Simulation summary

Task: estimate the PBEsol result for molybdenum monoarsenide (space group P6_3/mmc, #194).
Answer: electronic density of states near the Fermi level (within about 0.2 eV) 0.509 states/eV per atom and Fermi-surface average of v_F 5.193 10⁵ m/s

Q: What does PBEsol give for TiVCo2Si2 (space group P2_1/m, #11) (remark: doubtful: it includes the strain energy of another functional's geometry)?
A: The enthalpy of formation is -0.8 eV/atom.

Task: estimate the PBEsol result for elemental silver (space group Fm-3m, #225).
Answer: Fermi-surface average of v_F 14.19 10⁵ m/s, G_VRH 34.93 GPa, Young's modulus (Voigt–Reuss–Hill average) 95.47 GPa, single-crystal elastic constant C11 144.0 GPa, single-crystal elastic constant C12 107.0 GPa and single-crystal elastic constant C44 53.36 GPa
In experiments on Ag (Fm-3m), the shear modulus is 30.3 GPa (293 K, isotropic aggregate), the Young's modulus is 75.8 GPa (298 K), the C11 is 122 GPa (cubic, 298 K), the C12 is 89.7 GPa (fcc, single crystal, 298 K) and the C44 is 46.1 GPa.

Q: What does PBEsol give for Pt3Ni4Ge3Si (space group P3m1, #156) (+0.8% biaxial strain parallel to (0001))?
A: The volume is 14 A^3/atom.

Task: estimate the PET-MAD-S 1.6 (machine-learned potential) result for SnTi4C3Ge2 (space group P3m1, #156).
Answer: enthalpy of formation 0.0 eV/atom

Task: estimate the PET-OMat-S (machine-learned potential) result for SnGeSi6O16 (space group C2, #5) (+1% biaxial strain parallel to (010)).
Answer: volume 16 A^3/atom

Q: What does WC give for ordered Ta0.25Nb0.75O2 (space group Pmmm, #47) (+2% biaxial (010) strain at constant perpendicular cell length)?
A: The calculated energy gap is 0.0 eV.

Q: What does EAM (force field) give for NiPt3Pd2Au2 (space group Fmm2, #42) (+0.75% biaxial strain parallel to (010))?
A: The volume is 15 A^3/atom.